Simulation summary

According to HSEsol, ordered InP0.5As0.5 (P3m1) ((0001) plane strained biaxially by -1.2%) has a calculated smallest direct gap of 0.739 eV.
According to SCAN+rVV10, Na2SnGeBr6 (R3) has a calculated smallest direct gap of 1.949 eV.
At the HSE level, PbSi3CGe3 (Pmm2) (remark: doubtful) shows a calculated smallest direct gap of 0.630 eV.
At the r²SCAN level, LiBrF2 (R-3m) shows a calculated smallest direct gap of 1.096 eV.
According to GGA-PBEsol, chalcopyrite magnesium silicon arsenide (+3% (001) biaxial strain, out-of-plane dimension fixed) has a calculated smallest direct gap of 1.075 eV. As measured, unstrained MgSiAs2 (I-42d) has a band gap of 1.83 eV.
According to HISS, ordered Mg0.2Zn0.8Se0.4Te0.6 (I-4m2) (lattice parameters set to MgCd4Se2Te3 values) has a calculated smallest direct gap of 1.885 eV.
At the HSE level, In2Ga3AlP6 (P3m1) shows a calculated smallest direct gap of 1.650 eV.
At the r²SCAN level, NaCaAlH6 (F-43m) (lattice parameters set to NaSrAlH6 values) shows a calculated smallest direct gap of 2.727 eV.
According to r²SCAN, NbGaF6 (P312) ((0001) plane strained biaxially by +0.8%) (remark: doubtful: it relaxed to a cell whose proportions differ from the given one's by over 8%) has a calculated smallest direct gap of 3.626 eV.
At the HSE level, Sr4GeSeI2 (P2/m) shows a calculated smallest direct gap of 0.676 eV.
At the r²SCAN0+SOC level, K2CaSn2S4 (C2/m) shows a calculated smallest direct gap of 2.404 eV.
According to r²SCAN+SOC, Ag2ZnPbS4 (I-4) (remark: doubtful: the gap is so narrow that the bands may be crossed or inverted) has a calculated smallest direct gap of 0.059 eV.
According to HSE, InB4P4Sb (I-4) has a calculated smallest direct gap of 2.172 eV.
According to HISS+SOC, Th2N2Se (P-3m1) (uniaxial [1-100] strain of -1%) has a calculated smallest direct gap of 2.875 eV.
At the N12-SX level, tricalcium tungstate (C2/m) (uniaxial [100] strain of -3%) shows a calculated smallest direct gap of 4.870 eV.
At the HSE level, ZrIrBi (F-43m) (on the lattice of ZrIrSb) shows a calculated smallest direct gap of 1.405 eV.